Hg2SeS (space group P-4m2) by Stillinger-Weber (force field) -> elastic constant C44 25.78 GPa, Poisson's ratio (Hill average) 0.340, longitudinal speed of sound in a polycrystal 3.311 km/s, transverse speed of sound in a polycrystal 1.631 km/s, elastic Debye temperature 182.6 K
rhombohedral Cd2PI (space group R3m) by PET-OMat-S+D3(BJ) (machine-learned potential) -> elastic constant C44 2.05 GPa
L12 NbRu3 by PBE -> elastic constant C44 174.0 GPa, Poisson's ratio (Hill average) 0.295, longitudinal speed of sound in a polycrystal 6.363 km/s, transverse speed of sound in a polycrystal 3.429 km/s, elastic Debye temperature 464.0 K
hexagonal ZrSiC2 (space group P6_3mc) by PET-MAD-S 1.6 (machine-learned potential) -> elastic constant C44 55.72 GPa
rhombohedral In5Ga2SbAs6 (space group R3m) by PET-OMAD-S (machine-learned potential) -> elastic constant C44 22.59 GPa
rhombohedral Pt2Hg3Sn (space group R3m) by PET-MAD-S 1.6 (machine-learned potential) -> elastic constant C44 11.08 GPa
rhombohedral ordered LiTa0.5Nb0.5O3 (space group R-3) by PET-OMat-S (machine-learned potential) -> elastic constant C44 113.5 GPa, Poisson's ratio (Hill average) 0.220, longitudinal speed of sound in a polycrystal 6.779 km/s, transverse speed of sound in a polycrystal 4.063 km/s, elastic Debye temperature 602.5 K
tetragonal Fe6Zn2BN (space group P4/mmm) by MACE-MPA-0 (machine-learned potential) -> elastic constant C44 71.95 GPa
hexagonal B2NP (space group P-6m2) by GFN1-xTB (tight binding) (remark: doubtful: it relaxed to a cell whose proportions differ from the given one's by over 8%) -> elastic constant C44 4.17 GPa
hexagonal Si3Sb4 (space group P6_3/m) by PET-OMat-S (machine-learned potential) -> elastic constant C44 9.25 GPa, Poisson's ratio (Hill average) 0.376, longitudinal speed of sound in a polycrystal 3.378 km/s, transverse speed of sound in a polycrystal 1.506 km/s, elastic Debye temperature 157.7 K
In3AlGa2As6 (space group P31m) by PET-OMAD-S (machine-learned potential) -> elastic constant C44 25.45 GPa, Poisson's ratio (Hill average) 0.287, Vickers hardness (empirical estimate) 4.431 GPa, longitudinal speed of sound in a polycrystal 4.344 km/s, transverse speed of sound in a polycrystal 2.372 km/s, elastic Debye temperature 267.7 K
tetragonal ordered Ta0.5Nb0.5Se4 (space group P422) by MACE-MPA-0 (machine-learned potential) -> elastic constant C44 28.30 GPa
tetragonal Hf2Si2PI (space group P4mm) by SevenNet-0 (machine-learned potential) (remark: doubtful: it relaxed to a cell whose proportions differ from the given one's by over 8%) -> elastic constant C44 21.31 GPa
rhombohedral ordered Mg0.5Zn0.5GeO3 (space group R3) by MACE-MPA-0 (machine-learned potential) -> elastic constant C44 48.69 GPa, Poisson's ratio (Hill average) 0.302, longitudinal speed of sound in a polycrystal 6.895 km/s, transverse speed of sound in a polycrystal 3.675 km/s, elastic Debye temperature 563.5 K
cubic MnCu3 (space group Pm-3m) by PBE (remark: not the ground state) -> elastic constant C44 77.02 GPa, largest spin moment on one atom 3.612 μB, Poisson's ratio (Hill average) 0.329, longitudinal speed of sound in a polycrystal 4.829 km/s, transverse speed of sound in a polycrystal 2.436 km/s, elastic Debye temperature 347.8 K
tetragonal Mg2CuZnO4 (space group P4mm) by SevenNet-l3i5 (machine-learned potential) -> elastic constant C44 84.69 GPa
CsCl-type ruthenium aluminide, on the lattice of RuGa by r2SCAN -> elastic constant C44 128.8 GPa, Poisson's ratio (Hill average) 0.270, longitudinal speed of sound in a polycrystal 6.725 km/s, transverse speed of sound in a polycrystal 3.773 km/s, elastic Debye temperature 525.0 K [measured: unstrained RuAl (Pm-3m): Poisson's ratio 0.28 (polycrystal, experimental column of Table 8)]
ScCu2AlO4 (space group P-3m1) by MACE-MPA-0 (machine-learned potential) -> elastic constant C44 25.58 GPa, Poisson's ratio (Hill average) 0.337, longitudinal speed of sound in a polycrystal 6.587 km/s, transverse speed of sound in a polycrystal 3.263 km/s, elastic Debye temperature 479.6 K
tetragonal ordered HgSe0.25S0.25Te0.5 (space group P4/mmm) by PET-OMat-S (machine-learned potential) -> elastic constant C44 15.77 GPa, Poisson's ratio (Hill average) 0.340, longitudinal speed of sound in a polycrystal 2.849 km/s, transverse speed of sound in a polycrystal 1.403 km/s, elastic Debye temperature 157.6 K
cubic tungsten (space group Im-3m) by WC -> elastic constant C44 149.6 GPa, Poisson's ratio (Hill average) 0.292, longitudinal speed of sound in a polycrystal 5.228 km/s, transverse speed of sound in a polycrystal 2.836 km/s, elastic Debye temperature 375.6 K [measured: C44 151.4 GPa (bcc, single crystal, 298 K), Poisson's ratio 0.27 (polycrystal, 298 K, typical value, isotropic), longitudinal speed of sound 5220 m/s, or 5.22 km/s (298 K, annealed), transverse speed of sound 2887 m/s (293 K), Debye temperature 310 K (bcc, mean value)]
trigonal HgCd2S2Se (space group P3m1) by PBE (remark: doubtful) -> elastic constant C44 12.80 GPa, Poisson's ratio (Hill average) 0.367, longitudinal speed of sound in a polycrystal 3.460 km/s, transverse speed of sound in a polycrystal 1.586 km/s, elastic Debye temperature 176.0 K
tetragonal ordered GaP0.5Sb0.5 (space group P-4m2) by PBEsol -> elastic constant C44 46.49 GPa, Poisson's ratio (Hill average) 0.249, Vickers hardness (empirical estimate) 5.862 GPa, longitudinal speed of sound in a polycrystal 4.797 km/s, transverse speed of sound in a polycrystal 2.771 km/s, elastic Debye temperature 317.6 K
hexagonal AlBNSb (space group P-6m2) by LDA (remark: doubtful) -> elastic constant C44 13.45 GPa, Poisson's ratio (Hill average) 0.249
tetragonal AlVSe4 (space group I-4) by PET-OMAD-S+D3(BJ) (machine-learned potential) -> elastic constant C44 17.82 GPa, Poisson's ratio (Hill average) 0.293, longitudinal speed of sound in a polycrystal 3.300 km/s, transverse speed of sound in a polycrystal 1.786 km/s, elastic Debye temperature 207.8 K
Heusler TiCo2Mn by PBE -> elastic constant C44 105.9 GPa, largest spin moment on one atom 3.121 μB, Poisson's ratio (Hill average) 0.297, longitudinal speed of sound in a polycrystal 6.139 km/s, transverse speed of sound in a polycrystal 3.297 km/s, elastic Debye temperature 473.0 K
rhombohedral RuNiSi4 (space group R-3m) by SevenNet-0 (machine-learned potential) -> elastic constant C44 7.64 GPa, Poisson's ratio (Hill average) 0.488, longitudinal speed of sound in a polycrystal 5.245 km/s, transverse speed of sound in a polycrystal 0.806 km/s, elastic Debye temperature 113.1 K
rhombohedral TaSiC2 (space group R3m) by PET-MAD-S 1.6 (machine-learned potential) -> elastic constant C44 78.96 GPa, Poisson's ratio (Hill average) 0.279, longitudinal speed of sound in a polycrystal 6.648 km/s, transverse speed of sound in a polycrystal 3.679 km/s, elastic Debye temperature 529.9 K
Ru2FeNiSi8 (space group R3m) by SevenNet-l3i5 (machine-learned potential) -> elastic constant C44 51.94 GPa, Poisson's ratio (Hill average) 0.433, longitudinal speed of sound in a polycrystal 5.727 km/s, transverse speed of sound in a polycrystal 1.974 km/s, elastic Debye temperature 277.8 K
ε-indium monoselenide (space group P-6m2) by optB88-vdW -> elastic constant C44 8.51 GPa
hexagonal MgNi4PbSi2 (space group P-6m2) by SevenNet-0 (machine-learned potential) (remark: doubtful: it relaxed to a cell whose proportions differ from the given one's by over 8%) -> elastic constant C44 21.19 GPa, Poisson's ratio (Hill average) 0.343, longitudinal speed of sound in a polycrystal 4.068 km/s, transverse speed of sound in a polycrystal 1.989 km/s, elastic Debye temperature 271.8 K
trigonal AuInSn2 (space group P-3m1) by PET-OMat-S (machine-learned potential) -> elastic constant C44 9.78 GPa, Poisson's ratio (Hill average) 0.394, longitudinal speed of sound in a polycrystal 2.194 km/s, transverse speed of sound in a polycrystal 0.919 km/s, elastic Debye temperature 101.4 K
trigonal MnFeNi (space group P3m1) by MEAM (force field) -> elastic constant C44 43.77 GPa, Poisson's ratio (Hill average) 0.349, longitudinal speed of sound in a polycrystal 5.458 km/s, transverse speed of sound in a polycrystal 2.631 km/s, elastic Debye temperature 387.3 K